DFT results

[PBEsol+U] CdLiVO4 (space group Cmcm, no. 63), at a pressure of 5 GPa: calculated smallest direct gap = 2.992 eV
[PET-MAD-S 1.6 (machine-learned potential)] Pb2GeS2Se (space group I4/mmm, no. 139): shear modulus (Hill average) = 25.87 GPa, Young's modulus (Hill average) = 67.23 GPa, elastic constant C11 = 97.14 GPa, elastic constant C12 = 57.14 GPa, elastic constant C13 = 17.85 GPa, elastic constant C33 = 123.3 GPa
[PET-OMAD-S (machine-learned potential)] Sc2WB6 (space group P6/mmm, no. 191): elastic constant C44 = 219.4 GPa, Poisson's ratio (Hill average) = 0.140, longitudinal speed of sound in a polycrystal = 8.568 km/s, transverse speed of sound in a polycrystal = 5.544 km/s, elastic Debye temperature = 867.0 K
[SevenNet-0+D3(BJ) (machine-learned potential)] half-Heusler TiPdGe: volume = 17.0 Å³/atom; vs observed: TiPdGe (P-62m): volume 15.52 Å³/atom (293 K, diffraction)
[WC] Ge2SSe (space group I4_1/amd, no. 141): calculated band gap = 0.00 eV; vs observed: Ge2SSe (alloy, Pnma): band gap 1.38 eV (polarised absorption and photoreflectance)
[HISS] Nb5Cr (space group Cmmm, no. 65), at a pressure of 20 GPa: calculated band gap = 0.00 eV
[HSE06] CdGe2 (space group R-3m): volume = 22.7 Å³/atom
[r²SCAN] CaTaGe (space group P4/nmm, no. 129): volume = 21.9 Å³/atom
[GGA-PBEsol] InAl3AsSb3 (space group Amm2, no. 38): calculated smallest direct gap = 0.334 eV
[r²SCAN] Ca2CuB (space group R3m, no. 160): resistivity from phonons at 300 K (in the basal plane) = 21.16 μΩ cm, resistivity from phonons at 300 K (along c) = 56.66 μΩ cm, electron-phonon coupling constant λ = 0.350, electrons' mean free path at 300 K = 8.139 nm
[HSEsol] TaMoVCrC2 (space group P4mm, no. 99) (remark: without LO-TO splitting): highest zone-center phonon frequency = 742 cm-1
[HSE06] In3Ga2P4Sb (space group Cm, no. 8), [100], [010] shear strain component = +0.75%: calculated band gap = 1.18 eV